DFT results

* rhombohedral CsCeIn<sub>2</sub>Cl<sub>6</sub> in R3: DFT-HSE06 calculated minimum vertical gap between the valence and conduction bands 4.34 eV
* monoclinic InSeCl in P2<sub>1</sub>/c: r2SCAN+rVV10 calculated minimum vertical gap between the valence and conduction bands 2.41 eV
* TlCdCoCl5 in C2/c: r2SCAN+U+rVV10 calculated minimum vertical gap between the valence and conduction bands 3.26 eV, calculated band gap including spin-orbit coupling 3.17 eV
* monoclinic KNbS<sub>3</sub> in P2<sub>1</sub>/m: DFT-HSE06 calculated minimum vertical gap between the valence and conduction bands 1.26 eV, calculated band gap including spin-orbit coupling 1.19 eV
* LaTiNbO6 in C2: DFT-r2SCAN calculated minimum vertical gap between the valence and conduction bands 3.88 eV
* trigonal Cr<sub>2</sub>S<sub>3</sub> in P-3: DFT-HSE06 calculated minimum vertical gap between the valence and conduction bands 1.38 eV [experiment: Cr2S3 (R-3): band gap 0.98 eV (powder, UV-Vis absorption)]
* monoclinic ilvaite CaFe<sub>3</sub>Si<sub>2</sub>O<sub>8</sub>(OH): DFT-HSE06 calculated minimum vertical gap between the valence and conduction bands 1.67 eV
* monoclinic Ba<sub>2</sub>PaPuO<sub>6</sub> in P2<sub>1</sub>/c: DFT-HSE06 calculated minimum vertical gap between the valence and conduction bands 2.82 eV
* orthorhombic MgTe<sub>2</sub>F<sub>10</sub> in Ibam: DFT-HSE06 calculated minimum vertical gap between the valence and conduction bands 6.94 eV, calculated band gap including spin-orbit coupling 6.62 eV, calculated SOC-corrected minimum direct gap 6.86 eV
* Ca2ZnSbP in P21/m: DFT-HSE06 calculated minimum vertical gap between the valence and conduction bands 1.35 eV, calculated band gap including spin-orbit coupling 0.90 eV, calculated SOC-corrected minimum direct gap 1.32 eV
* monoclinic InCmBr<sub>6</sub> in C2: DFT-HSE06 calculated minimum vertical gap between the valence and conduction bands 3.56 eV, calculated band gap including spin-orbit coupling 3.41 eV
* monoclinic Ba<sub>3</sub>TeO<sub>6</sub> in P2<sub>1</sub>/c: DFT-HSE06 calculated minimum vertical gap between the valence and conduction bands 5.30 eV, calculated band gap including spin-orbit coupling 5.19 eV, calculated SOC-corrected minimum direct gap 5.31 eV
* BaCrIO6 in P312: DFT-r2SCAN calculated minimum vertical gap between the valence and conduction bands 1.98 eV, calculated band gap including spin-orbit coupling 1.88 eV
* orthorhombic Sr<sub>4</sub>BiNTe in Cmcm: DFT-HSE06 calculated minimum vertical gap between the valence and conduction bands 1.39 eV, calculated band gap including spin-orbit coupling 0.81 eV, calculated SOC-corrected minimum direct gap 1.18 eV
* rhombohedral ZnWF<sub>6</sub> in R-3: r2SCAN+U calculated minimum vertical gap between the valence and conduction bands 2.30 eV, calculated band gap including spin-orbit coupling 2.16 eV
* SrMnHfN3 in P21/m: DFT-HSE06 calculated minimum vertical gap between the valence and conduction bands 1.39 eV, calculated band gap including spin-orbit coupling 1.17 eV
* rhombohedral Tm(HCO<sub>2</sub>)<sub>3</sub> in R3m: DFT-HSE06 (remark: 4f levels left out) calculated minimum vertical gap between the valence and conduction bands 5.80 eV
* trigonal NaCaCrCl<sub>6</sub> in P-31c: DFT-HSE06 calculated minimum vertical gap between the valence and conduction bands 4.13 eV
* trigonal Ba<sub>2</sub>SrBi<sub>2</sub> in P-3m1: DFT-HSE06 calculated minimum vertical gap between the valence and conduction bands 0.54 eV, calculated band gap including spin-orbit coupling 0.36 eV, calculated SOC-corrected minimum direct gap 0.36 eV
* tetragonal BaHfOS<sub>2</sub> in P4/mmm: DFT-HSE06 calculated minimum vertical gap between the valence and conduction bands 2.18 eV, calculated band gap including spin-orbit coupling 2.02 eV, calculated SOC-corrected minimum direct gap 2.09 eV
* monoclinic Ra<sub>2</sub>AcIrO<sub>6</sub> in C2/m: DFT-HSE06 calculated minimum vertical gap between the valence and conduction bands 1.31 eV
* rhombohedral K<sub>2</sub>CaHgCl<sub>6</sub> in R3: r2SCAN+rVV10 calculated minimum vertical gap between the valence and conduction bands 3.58 eV, calculated band gap including spin-orbit coupling 3.34 eV
* cubic AgIF<sub>6</sub> in Fm-3m: DFT-r2SCAN calculated minimum vertical gap between the valence and conduction bands 3.08 eV, calculated band gap including spin-orbit coupling 2.11 eV
* monoclinic C<sub>6</sub>H<sub>2</sub>N<sub>10</sub>O<sub>10</sub> in P2<sub>1</sub>/c: r2SCAN+rVV10 calculated minimum vertical gap between the valence and conduction bands 2.44 eV